Calculated properties

Fe2Sr3O5Br2 (I4/mmm), under biaxial strain of +1.5% in the (001) plane by optB88-vdW (remark: not the ground state) => near-Fermi-level density of states (DOS, window half-width ≈ 0.4 eV) 0.338 states/eV per atom, spin polarisation near the Fermi level -23.58 %, maximum spin magnetic moment on a single atom 3.345 μB [expt.: unstrained Fe2Sr3O5Br2 (I4/mmm): ordered moment 4.08 μB (for Fe, 4 K, neutron powder diffraction)]
Ni12FeMn3 (P4/mmm), under biaxial strain of +1.5% in the (001) plane by PBEsol => near-Fermi-level density of states (DOS, window half-width ≈ 0.4 eV) 0.945 states/eV per atom, spin polarisation near the Fermi level 4.07 %, maximum spin magnetic moment on a single atom 2.978 μB
Ru5Si3 (Pbam), ε_[001] = -1.2%, uniaxial by PBE => near-Fermi-level density of states (DOS, window half-width ≈ 0.4 eV) 0.698 states/eV per atom
W3ReS4Se4 (P3m1) by PBE+D3(BJ) => near-Fermi-level density of states (DOS, window half-width ≈ 0.4 eV) 0.232 states/eV per atom
MoW2VSi8 (P4/mmm) by r2SCAN => near-Fermi-level density of states (DOS, window half-width ≈ 0.4 eV) 0.206 states/eV per atom
Zr2HfN3 (P-3m1), under biaxial strain of +2% in the (0001) plane by PBE => near-Fermi-level density of states (DOS, window half-width ≈ 0.4 eV) 0.333 states/eV per atom, E(ε) − E(0) 12.17 meV/atom, mean biaxial stress (tension positive) 8.290 GPa
MoHfN2 (P3m1) by PBEsol => near-Fermi-level density of states (DOS, window half-width ≈ 0.4 eV) 0.363 states/eV per atom
Mo2WTaSi8 (Pmmm), (100)-plane biaxial strain: +1.5%, cell clamped out of plane by SCAN => near-Fermi-level density of states (DOS, window half-width ≈ 0.4 eV) 0.204 states/eV per atom
CuZn7O8 (Amm2) by AM05 (remark: doubtful: the run may have ended in a false, metastable or unconverged electronic or spin state) => near-Fermi-level density of states (DOS, window half-width ≈ 0.4 eV) 0.249 states/eV per atom, maximum spin magnetic moment on a single atom 0.000 μB
W2CsN6 (Fd-3m) by PBE => near-Fermi-level density of states (DOS, window half-width ≈ 0.4 eV) 1.015 states/eV per atom
ThB12 (Fm-3m) by PBEsol => near-Fermi-level density of states (DOS, window half-width ≈ 0.4 eV) 0.128 states/eV per atom
KLaCrO4 (Cmmm), no spin by PBEsol => near-Fermi-level density of states (DOS, window half-width ≈ 0.4 eV) 0.600 states/eV per atom
V4Ni4SnSi3 (P-43m), -2.4% uniaxial strain along [111] by PBE (remark: doubtful) => near-Fermi-level density of states (DOS, window half-width ≈ 0.4 eV) 0.919 states/eV per atom, spin polarisation near the Fermi level 72.43 %
IrZrSi (Pnma) by r2SCAN => near-Fermi-level density of states (DOS, window half-width ≈ 0.4 eV) 0.497 states/eV per atom
MoW6N7 (P-6m2) by optB86b-vdW => near-Fermi-level density of states (DOS, window half-width ≈ 0.4 eV) 0.516 states/eV per atom
V2ZrHfS8 (P2/m), without spin polarization by LDA (remark: doubtful) => near-Fermi-level density of states (DOS, window half-width ≈ 0.4 eV) 0.580 states/eV per atom
ReW3S2Se6 (Pm), (001)-plane biaxial strain: +1.5%, cell clamped out of plane by GFN1-xTB (tight binding) => near-Fermi-level density of states (DOS, window half-width ≈ 0.4 eV) 0.231 states/eV per atom, E(ε) − E(0) 4.853 meV/atom, mean biaxial stress (tension positive) 2.498 GPa
V2Ti3Si3 (P63/mcm), under biaxial strain of -1% in the (10-10) plane by PBEsol => near-Fermi-level density of states (DOS, window half-width ≈ 0.4 eV) 0.665 states/eV per atom, E(ε) − E(0) 2.948 meV/atom, mean biaxial stress (tension positive) -3.394 GPa
Sn2V (Fddd), ε_[010] = -0.8%, uniaxial by LDA => near-Fermi-level density of states (DOS, window half-width ≈ 0.4 eV) 0.683 states/eV per atom
Al3O4 (Imma), at p = 3 GPa by PBE => near-Fermi-level density of states (DOS, window half-width ≈ 0.4 eV) 0.176 states/eV per atom
B4Ge (R-3m) by LDA => near-Fermi-level density of states (DOS, window half-width ≈ 0.4 eV) 0.043 states/eV per atom
CuIn4GaS8 (F-43m), -1% biaxial strain in the (111) plane by PBE => near-Fermi-level density of states (DOS, window half-width ≈ 0.4 eV) 0.078 states/eV per atom, E(ε) − E(0) 2.124 meV/atom, mean biaxial stress (tension positive) -1.389 GPa
MoZrHf2N4 (P3m1) by LDA => near-Fermi-level density of states (DOS, window half-width ≈ 0.4 eV) 0.408 states/eV per atom
V5ZrCN5 (P3m1) by revTPSS => near-Fermi-level density of states (DOS, window half-width ≈ 0.4 eV) 0.427 states/eV per atom